r2SCAN+U run on FeAlTiO5 (Cmc21) finished: ΔHf = -2.79 eV atom⁻¹
HSE06+D3 run on Ge6Sb3As (R3m) finished: ΔHf = 0.08 eV atom⁻¹
r2SCAN+rVV10 run on GaAl7Sb8 (F-43m) finished: ΔHf = -0.23 eV atom⁻¹
DFT (r2SCAN) run on boron arsenide (BAs) (P42/mnm) finished: ΔHf = 0.03 eV atom⁻¹
hybrid DFT (HSE06) run on La2CuFeO6 (R-3) finished: ΔHf = -2.38 eV atom⁻¹
DFT (r2SCAN) run on Sc2Au3Sb3 (Imm2) finished: ΔHf = -0.68 eV atom⁻¹
DFT (r2SCAN) run on Ni2InGa (Pmm2) finished: ΔHf = -0.30 eV atom⁻¹
r2SCAN+rVV10 run on AlSeBr (P3m1) finished: ΔHf = -1.12 eV atom⁻¹
hybrid DFT (HSE06) run on TiSi3C4 (P3m1) finished: ΔHf = -0.19 eV atom⁻¹
DFT (r2SCAN) run on YIn2Ga3O9 (P63cm) finished: ΔHf = -2.30 eV atom⁻¹
r2SCAN+rVV10 run on Li4In7AlGe4Sb4 (P3m1) finished: ΔHf = -0.23 eV atom⁻¹
DFT (r2SCAN) run on Cu5Zn4Al (P-3m1) finished: ΔHf = -0.12 eV atom⁻¹
r2SCAN+rVV10 run on tantalum trichloride (TaCl3) (P-62m) finished: ΔHf = -1.41 eV atom⁻¹ [observed: TaCl3 (phase not stated): formation enthalpy = -581.6 kJ/mol (298 K)]
r2SCAN+rVV10 run on NiAs-type PtSn (P63/mmc) finished: ΔHf = -0.62 eV atom⁻¹ [observed: formation enthalpy = -117 kJ/mol, or -0.607 eV per atom (give or take 0.022, at 298 K, by direct calorimetry)]
DFT (r2SCAN) run on Ra2Sr2HgSi (P21/m) finished: ΔHf = -0.34 eV atom⁻¹
DFT (r2SCAN) run on TmTa2B6 (P6/mmm) finished: ΔHf = -0.78 eV atom⁻¹